Calculated properties

Within PBEsol, TaNb2C3 [P-3m1, trigonal] is found to have an electrical resistivity at 300 K of 19.0 micro-ohm cm. Within HSEsol, MgBe2P2 [P-3m1, trigonal] is found to have a theoretical bandgap of 1.23 eV. hexagonal WC [P-6m2, hexagonal] was studied in r2SCAN, where its electrical resistivity at 300 K equals 12.8 micro-ohm cm. In experiments on it, the resistivity is 19.2 μΩ cm (WC type). Within PBEsol, MgCd3O4 [Pm-3m] (remark: doubtful: the cell and its end members may not have kept one structure) is found to have an alloy formation enthalpy from the Fm-3m parent compounds CdO and MgO of 87.77 meV per atom. W ((001) in-plane biaxial strain of -1%) was studied in GFN1-xTB (tight binding), where its atomic volume equals 16.9 A^3/atom. Measurements on unstrained W (Im-3m) find a volume of 15.85 Å³/atom (diffraction). Within r²SCAN+rVV10, 2H-LiNbS2 is found to have a theoretical minimum vertical band gap of 1.780 eV. delafossite CuInO2 [R-3m, rhombohedral] (external pressure of 6 GPa) was studied in PBEsol, where its lowest q = 0 optical phonon frequency ν_opt (minus sign if imaginary) equals 124.0 1/cm, its directionally averaged lattice thermal conductivity κL at room temperature equals 24.57 W/(m·K), its phonon thermal conductivity κph in the plane normal to c at room temperature equals 24.46 W/(m·K), its c-axis lattice thermal conductivity at room temperature equals 24.79 W/(m·K) and its isotopically pure lattice thermal conductivity κ_pure at room temperature, averaged over x, y and z equals 24.87 W/(m·K). Within PET-OMAD-S (machine-learned potential), antiperovskite Sc3AlC [Pm-3m, cubic] (remark: without LO-TO splitting) is found to have a highest optical phonon frequency at Γ of 450 1/cm. SnGeSi4 [I-4m2] (+3% biaxial strain in the (001) plane) was studied in PET-OMAD-S (machine-learned potential), where its atomic volume equals 23.1 A^3/atom. TaAl2 [Fmmm, orthorhombic] (lattice parameters set to TaW2 values) was studied in LAK, where its electronic DOS in a window of about ±0.2 eV centered on the Fermi energy equals 0.478 states/eV per atom and its average band velocity magnitude at EF equals 7.035 10⁵ m/s. diamond-cubic Ge [Fd-3m] was studied in PBEsol, where its electronic DOS in a window of about ±0.4 eV centered on the Fermi energy equals 0.040 states/eV per atom, its VRH shear modulus G equals 47.95 GPa, its VRH Young's modulus equals 116.4 GPa, its elastic modulus C11 equals 114.9 GPa, its elastic modulus C12 equals 44.10 GPa and its elastic modulus C44 equals 58.74 GPa. As measured, Ge (Fd-3m) has a shear modulus of 54.5 GPa (isotropic aggregate from single-crystal elastic constants), a Young's modulus of 136 GPa (diamond, isotropic polycrystal average), a C11 of 129 GPa (single crystal, 300 K), a C12 of 48 GPa (diamond) and a C44 of 67.3 GPa (diamond structure, elastic wave velocity). β1-Cu3Al [Fm-3m] was studied in PBE, where its atomic volume equals 12.6 A^3/atom. Nb4Si2CN [P-3m1, trigonal] was studied in PET-MAD-S 1.6 (machine-learned potential), where its atomic volume equals 13.8 A^3/atom. InPd2Sb [P-6m2, hexagonal] was studied in PBEsol, where its mass per unit volume equals 9.429 g/cm³, its mean NN distance equals 2.719 Å, its cell length a equals 4.067 Å, its lattice parameter c equals 5.524 Å and its average nearest-neighbor distance at the 8-coordinate Pd site equals 2.734 Å. NaInO2 [P63/mmc, hexagonal] (lattice parameters set to CuInO2 values) was studied in PBE, where its hole effective mass mh* harmonically averaged over directions equals 3.140 mₑ. Zr2N2S [P-3m1] (-1.5% biaxial strain in the (0001) plane) was studied in HSE06@PBE, where its theoretical minimum vertical band gap equals 2.908 eV. Within PBEsol, ε-TiH2 [I4/mmm] (at 9 GPa) (remark: without LO-TO splitting) is found to have a highest optical phonon frequency at Γ of 1449 1/cm. YIn2Cu3O6 [C2/m, monoclinic] was studied in PET-OMAD-S (machine-learned potential), where its atomic volume equals 14.1 A^3/atom. Ta2VTiC2 [P3m1, trigonal] was studied in revPBE, where its atomic volume equals 13.2 A^3/atom. Hf2NbC2N [I4mm] was studied in WC, where its electronic DOS in a window of about ±0.2 eV centered on the Fermi energy equals 0.288 states/eV per atom. Li4Mg3ZnAs4 [P-43m] was studied in PBEsol, where its mass per unit volume equals 3.425 g/cm³, its mean NN distance equals 2.619 Å, its cell length a equals 6.090 Å, its average distance from Zn to its 4 nearest neighbors equals 2.581 Å and its average distance from Mg to its 4 nearest neighbors equals 2.656 Å. Within PBE, GaInBP3 [P3m1, trigonal] (remark: doubtful: the gap is so narrow that the bands may be inverted) is found to have an electron band mass of 0.15 mₑ. MgCd2S3 [I-4m2, tetragonal] (lattice parameters set to MgZn2S3 values) was studied in r2SCAN, where its theoretical bandgap equals 2.74 eV. rock-salt NaBr [Fm-3m] was studied in GW (G0W0@PBE), where its theoretical bandgap equals 6.62 eV. Experimentally, NaBr (Fm-3m) has a band gap of 7.5 eV (NaCl structure, approximate value).